* Y2RhSi [Amm2]: HSE06 calculated Eg 0.0 eV
* CsVTe3 [C222_1]: r²SCAN formation energy -0.7 eV per atom
* Hf6NiGe2 [P-62m], +0.5% uniaxial strain along [0001]: r²SCAN frequency of the lowest Γ-point optical mode (negative values denote imaginary frequencies) 97.77 cm^-1
* NiCuIn4 [I422]: PBEsol direction-averaged Drude plasma frequency 7.199 eV, Drude ħω_p (ab-plane component) 7.342 eV, Drude plasma frequency for light polarized along c 6.905 eV, ρ × λ (directional average) 9.203 10⁻¹⁶ Ω m², ab-plane ρ × λ 9.254 10⁻¹⁶ Ω m², product of resistivity and electron mean free path along the c direction 9.102 10⁻¹⁶ Ω m²
* Zn4SSe2Te [R3m]: r²SCAN calculated Eg 0.9 eV
* NaZnAs [P-6m2]: PBEsol+D3(BJ) formation energy -0.3 eV per atom
* ScAg4Al [F-43m]: HSE06 aggregate compressional wave velocity VP 4.447 km/s, S-wave velocity of the polycrystalline material 2.331 km/s, Debye temperature derived from elastic moduli 291.9 K
* CuPS3 [P4_2/mnm]: PBEsol atomic volume 20 Å³/atom
* In4NP2As [Cm]: HSE06 formation energy -0.1 eV per atom
* MoN [P6_3/mmc], at 6 GPa: HSE06 atomic volume 10 Å³/atom [measured: MoN (P63mc) at ambient pressure: volume 10.01 Å³/atom (diffraction)]
* TiTaV2Ge2 [P4mm]: r²SCAN lattice parameter a 3.573 angstrom, c-axis lattice parameter 7.069 angstrom, ρ 8.756 g/cm3, average nearest-neighbor distance 2.575 angstrom
* YZrCu2 [Fm-3m]: HSE06 DOS within ~0.2 eV of EF 0.678 states/eV per atom, DOS spin polarization near EF 24.38 %, largest local spin magnetic moment μ_spin 0.683 Bohr magnetons
* Cs2TlVSe4 [I-42m]: GW (G0W0@r2SCAN) calculated direct band gap 3.203 eV
* RePt8 [I4/mmm]: r²SCAN atomic volume 15 Å³/atom
* MgHfNiZn [F-43m]: revTPSS atomic volume 15 Å³/atom
* In3Al2AsSb4 [R3m], +2% biaxial strain in the (10-10) plane, other dimensions held: r²SCAN E_strained − E_unstrained 9.041 meV atom⁻¹, mean in-plane normal stress in the tension-positive convention 2.197 GPa
* CuAs [P-3m1]: PBEsol DOS within ~0.2 eV of EF 0.381 states/eV per atom, mean magnitude of the group velocity on the Fermi surface 7.387 10⁵ m/s, direction-averaged Drude plasma frequency 6.201 eV, Drude ħω_p (ab-plane component) 6.700 eV, Drude plasma frequency for light polarized along c 5.057 eV, ρ × λ (directional average) 11.12 10⁻¹⁶ Ω m²
* Sc5AlN6 [P2/m]: HSE06 atomic volume 11 Å³/atom
* TiCo4Cu3 [I4/mmm]: r²SCAN (remark: doubtful) frequency of the lowest Γ-point optical mode (negative values denote imaginary frequencies) 135.1 cm^-1
* TaMoCN [R3m], on the lattice of TaNbCN: PBEsol+DMFT largest long-lived d-shell local moment in the paramagnetic state 0.125 Bohr magnetons, instantaneous d-shell moment (maximum over sites) 1.740 Bohr magnetons, quasiparticle mass enhancement factor m*/mb 1.123
* AgCuMgSnTe4 [I-4], +2% uniaxial strain along [001]: LDA E_strained − E_unstrained 1.252 meV atom⁻¹, σ_uniaxial (tensile > 0) 0.633 GPa
* RuCu3Al4 [P4/mmm]: HSE06 (remark: without LO-TO splitting) maximum zone-center phonon frequency (no LO-TO splitting) 407 cm^-1
* VFeF6 [R-3]: PBEsol DOS within ~0.2 eV of EF 0.615 states/eV per atom, DOS spin polarization near EF -100 %, Hill shear modulus 26.99 GPa, E_VRH 49.50 GPa, elastic stiffness c11 49.50 GPa, elastic stiffness c12 -28.34 GPa
* Al2Cu2S2TeSe [Cm]: GAM atomic volume 22 Å³/atom